Computed values

r2SCAN predicts that orthorhombic La3Ni6Sb5 in Pmmn, orthorhombic has a plasma frequency of 2.60 eV, a rms Fermi velocity of 2.88 ×10⁵ m/s, a resistivity times mean free path of 22.4 ×10⁻¹⁶ Ω m², a lowest plasma frequency of 1.91 eV, a highest plasma frequency of 3.42 eV and a resistivity times mean free path along best axis of 13.8 ×10⁻¹⁶ Ω m².

r2SCAN predicts that Y3MgAl in Cmcm has a plasma frequency of 1.55 eV, a rms Fermi velocity of 2.05 ×10⁵ m/s, a resistivity times mean free path of 45.6 ×10⁻¹⁶ Ω m², a lowest plasma frequency of 1.36 eV, a highest plasma frequency of 1.87 eV and a resistivity times mean free path along best axis of 34.2 ×10⁻¹⁶ Ω m².

r²SCAN+rVV10 gives Ni2InTe3 in P-3m1 a plasma frequency of 3.56 eV, a rms Fermi velocity of 5.33 ×10⁵ m/s, a resistivity times mean free path of 22.5 ×10⁻¹⁶ Ω m², a lowest plasma frequency of 2.81 eV, a highest plasma frequency of 3.88 eV and a resistivity times mean free path along best axis of 19.0 ×10⁻¹⁶ Ω m².

r2SCAN predicts that orthorhombic YPd5Ga2 in Immm, orthorhombic has a plasma frequency of 4.47 eV, a rms Fermi velocity of 5.49 ×10⁵ m/s, a resistivity times mean free path of 14.7 ×10⁻¹⁶ Ω m², a lowest plasma frequency of 3.58 eV, a highest plasma frequency of 5.75 eV and a resistivity times mean free path along best axis of 9.24 ×10⁻¹⁶ Ω m².

r2SCAN gives orthorhombic YRh in Cmcm, orthorhombic a plasma frequency of 2.18 eV, a rms Fermi velocity of 4.69 ×10⁵ m/s, a resistivity times mean free path of 52.1 ×10⁻¹⁶ Ω m², a lowest plasma frequency of 1.74 eV, a highest plasma frequency of 2.66 eV and a resistivity times mean free path along best axis of 35.4 ×10⁻¹⁶ Ω m².

As measured, Ir (Fm-3m) has a product of resistivity and mean free path of 3.8 10⁻¹⁶ Ω m² (film, 295 K, by Fuchs' model, Fuchs-Sondheimer fit of resistivity against thickness). r2SCAN gives Ir a plasma frequency of 10.85 eV, a rms Fermi velocity of 8.64 ×10⁵ m/s and a resistivity times mean free path of 3.73 ×10⁻¹⁶ Ω m².

r²SCAN+rVV10 gives rhombohedral La2BiSb in R-3m, rhombohedral a plasma frequency of 1.03 eV, a rms Fermi velocity of 4.27 ×10⁵ m/s, a resistivity times mean free path of 205 ×10⁻¹⁶ Ω m², a lowest plasma frequency of 1.03 eV, a highest plasma frequency of 1.04 eV and a resistivity times mean free path along best axis of 205 ×10⁻¹⁶ Ω m².

r2SCAN gives monoclinic Ni6RhPt3 in P21/m, monoclinic a plasma frequency of 4.60 eV, a rms Fermi velocity of 3.13 ×10⁵ m/s, a resistivity times mean free path of 10.5 ×10⁻¹⁶ Ω m², a lowest plasma frequency of 4.53 eV, a highest plasma frequency of 4.72 eV and a resistivity times mean free path along best axis of 10.1 ×10⁻¹⁶ Ω m².